Calculated properties

Compound; Symmetry; System; measured; Method; Remark; Result
Y3Ni4B4C3; I4/mmm; -; volume = 11.59 Å³/atom (diffraction); r2SCAN; -; volume 11 Å³ per atom
A-type Y2O3; -; S incorporated on the O sublattice (SO), site 1a at 0 0 0, in the growth that favours it most; -; r²SCAN with HSE06 band edges; further charges may be stable; formation energy with Fermi level at valence band top (charge 0) 1.29 eV
TaNbGaC; P63mc; (0001) surface, ending in Ga over Nb and, on the other side, ending in Ta over C; -; r2SCAN; -; "mean surface energy 2.40 J/m²; mean tensile surface stress averaged over directions 1.3 N/m"
SnV4S8(110) slab; F-43m; terminated by S (out of VS) over half a plane of S, V (out of VS), SnV2S4, VS, 2 S, VS and SnV2S4; -; r2SCAN; -; moment within spheres of topmost atoms (V) 0.90 μB
Ba3O2S; P-3m1; (10-12) surface, ending in Ba over O, from the bulk band edges; -; r2SCAN; -; electron affinity 1.6 eV
ordered GaSb0.75As0.25(110) slab; P-43m; terminated by Ga2Sb2 over Ga2SbAs, from the bulk band edges; -; r²SCAN+rVV10; -; ionization energy 4.7 eV
TaxMn1−xB2 (x = 0.5); P6/mmm; randomly mixed alloy; -; r2SCAN; -; volume 9 Å³ per atom
L12 TaRh3(100) slab; Pm-3m; terminated by 2 Rh over TaRh; -; r2SCAN; -; work function 4.5 eV
Bi3FeO7; P21; -; -; r²SCAN+U; -; "nearest neighbours (Fe–O) 1.91 Å; nearest neighbours (Bi–O) 2.08 Å"
4H-SiC; -; As_i diffusion, +1 charge state, unpaired electrons: 2; -; CCSD(T) embedded in RPA+; "If the spin changes on the way, to 0 unpaired electrons, the barrier in HSE06 could be as low as 3.06 eV; The program warned of lost_moment; this method missed its lab check"; migration barrier (within the (0 0 1) plane) 2.92 eV
SrHg2; Imma; (001) surface, ending in Sr over 2 Hg; -; r2SCAN; -; outer atoms move out from slab middle (Sr) -0.38 Å
La2Al4O9(010) slab; Pbam; terminated by La over 2 O and Al; -; r2SCAN; -; surface energy 1.3 J/m²
SrAs2O6; P-31m; O vacancy defect (VO); -; r²SCAN with HSE06 band edges; -; "transition level above valence band (-1/-2) 4.77 eV; transition level below conduction band (-1/-2) 0.82 eV"
Na2UTe2O10(001) slab; C2/m; terminated by O over Te, from the bulk band edges; -; HSE06; -; ionization energy 7.5 eV
ordered Hg0.25Zn0.75Te; Pmn21; Te self-interstitial (Te_i), in the growth that favours it most; -; r²SCAN+rVV10 with HSE06 band edges; -; "formation energy with Fermi level at valence band top (charge +2) 1.75 eV; formation energy with Fermi level at valence band top (charge +1) 1.79 eV; formation energy with Fermi level at valence band top (charge 0) 2.15 eV; formation energy with Fermi level at valence band top (charge -1) 4.19 eV; formation energy with Fermi level at valence band top (charge -2) 6.05 eV"
cotunnite-type CaH2; -; Na incorporated on the Ca sublattice (NaCa); -; DD-RSH-CAM; -; "transition level above valence band (+1/-1) 1.98 eV; transition level below conduction band (+1/-1) 3.05 eV"
HfO2; Pca21; Si incorporated on the O sublattice (SiO), site 4a at 0.13 0.43 0.36; -; DD-RSH-CAM; further charges may be stable; "transition level above valence band (+4/+2) 4.20 eV; transition level below conduction band (+4/+2) 2.98 eV; transition level above valence band (+2/0) 4.70 eV; transition level below conduction band (+2/0) 2.49 eV; transition level above valence band (0/-2) 5.35 eV; transition level below conduction band (0/-2) 1.84 eV"
RbYbSb; P4/nmm; Rb–Yb antisite pair, charge: 0; -; r²SCAN+rVV10; -; energy to exchange two nearby atoms 2.37 eV
kagome CoSn(10-10) slab; -; terminated by half a plane of CoSn over Sn; -; r2SCAN; -; surface energy 1.2 J/m²
BaRe2O8·H2O(010) slab; P-1; terminated by half a plane of O2H4 over O, from the bulk band edges; -; HSE06; -; ionization energy 9.0 eV
ScHfN2; R-3m; (0001) surface, ending in half a plane of Sc over N; -; r2SCAN; -; work function 3.7 eV
ordered Hf0.5Zr0.5Bi2; P2/m; -; -; r²SCAN+rVV10; -; calculated layer band gap 0.00 eV
Zr6Co16Si7; Fm-3m; dilute Ga solute; -; r2SCAN; "it replaces Si; with a chemical potential of -1.77 eV for the replaced atom"; heat of solution from its element -0.66 eV
Sr3Cu2Fe2O5Se2(001) slab; I4/mmm; terminated by half a plane of Cu over Se; -; r2SCAN; -; outer atoms move out from slab middle (Cu) -0.66 Å